Computed values

Compound, Space group, System, Theory, Remark, Result, lab value
BaSrIn2O5, Cc, "ε_[100] = +1.5%, uniaxial", PBE, -, theoretical electronic band gap 1.00 eV, -
T1-phase NaNbO3, -, -, PBEsol, -, atomic volume 11.8 Å³ per atom, NaNbO3 (Pbcm): volume 11.92 Å³/atom (diffraction)
Ga3AlSbAs3, Pm, -, GFN1-xTB (tight binding), -, B0 58 GPa, -
8H-ZnS, P63mc, -, PBEsol, -, static dielectric constant 8.9, ZnS (phase not stated): static permittivity 8.3 (bulk value)
LaBiFe2O6, R32, -, PBEsol, -, net magnetization 0.58 μB/atom, -
NiCu, C2/m, +2.4% uniaxial strain along [010], LDA, -, maximum first-shell Ni–neighbour separation r_max 2.513 angstrom; mean transverse strain ε_trans -0.808 %, -
Ba2TiRuO6, Amm2, -, WC, doubtful, highest spin moment of any atom 0.400 Bohr magnetons, -
SrCaTi2O6, I-42m, P = 6 GPa, PBEsol, -, atomic volume 11.0 Å³ per atom, -
Se, Pm-3m, -, PBE+D4+SOC, -, average DOS within approximately ±0.2 eV of the Fermi level 0.479 states/eV per atom; mean magnitude of the group velocity on the Fermi surface 15.78 10⁵ m/s, -
BaSrV2O6, P-6m2, -, PBE, -, atomic volume 13.5 Å³ per atom, -
Zn4SnSiO8, F-43m, under +2.4% shear between [110] and [001], HSEsol, -, theoretical electronic band gap 3.15 eV, -
TiO2(B), C2/m, at 6 GPa, GFN1-xTB (tight binding), -, lowest zone-centre optic mode frequency (negative when imaginary) 115.6 cm-1, -
BaPbZr2O6, Cmcm, -, PBE, -, direction-averaged hole mass mh (harmonic mean) 0.825 m₀, -
LaPdBiSb, P4/nmm, using the LaAgBiSb cell parameters, PBE, -, lowest zone-centre optic mode frequency (negative when imaginary) 34.20 cm-1, -
NbC, P-6m2, -, PW91, -, average DOS within approximately ±0.2 eV of the Fermi level 0.796 states/eV per atom, -
ScGaSi2O7, C2, -, PBE0, -, theoretical minimum direct energy gap 6.844 eV, -
NbSSe, -, "nanosheet, in-plane uniaxial ε = +4.5%, ⊥ shortest lattice translation, other dimensions kept constant", GFN1-xTB (tight binding), -, average DOS within approximately ±0.2 eV of the Fermi level 1.547 states/eV per atom; strain energy 9.539 meV/atom; uniaxial stress (tension positive) 2.031 N/m, -
HfSn2S6, C2/m, P = 1.5 GPa, HSE06@PBE, -, theoretical minimum direct energy gap 1.634 eV, -
SnHf2O6, C2, -, PBEsol, -, average Hf-site bond length (4 nearest neighbors) 1.937 angstrom, -
Ni3Fe, C2/m, -, WC, -, average DOS within approximately ±0.2 eV of the Fermi level 1.174 states/eV per atom; mean magnitude of the group velocity on the Fermi surface 2.549 10⁵ m/s; spin polarisation near the Fermi level -70.72 %; highest spin moment of any atom 2.611 Bohr magnetons, "Ni3Fe (Pm-3m): ordered moment 2.97 μB (for Fe, neutron diffraction)"
In2Al2As2SbP, Pm, "(100) biaxial strain, ε = -2%", PBE, -, strain energy 5.962 meV/atom; average in-plane stress (tensile positive) -1.785 GPa, -
TaCoRe, P3m1, -, PBE, -, average DOS within approximately ±0.2 eV of the Fermi level 1.001 states/eV per atom; mean magnitude of the group velocity on the Fermi surface 3.218 10⁵ m/s; spin polarisation near the Fermi level -48.66 %; highest spin moment of any atom 1.700 Bohr magnetons, -
O3-NaVO2, -, "(001) biaxial strain, ε = +1.5%", PBE, not the ground state, highest spin moment of any atom 1.510 Bohr magnetons, "unstrained NaVO2 (C2/m): ordered moment 0.98 μB (powder, for V)"
L12-ordered CuAu3, -, -, LDA, doubtful, average DOS within approximately ±0.2 eV of the Fermi level 0.322 states/eV per atom; mean magnitude of the group velocity on the Fermi surface 8.134 10⁵ m/s, -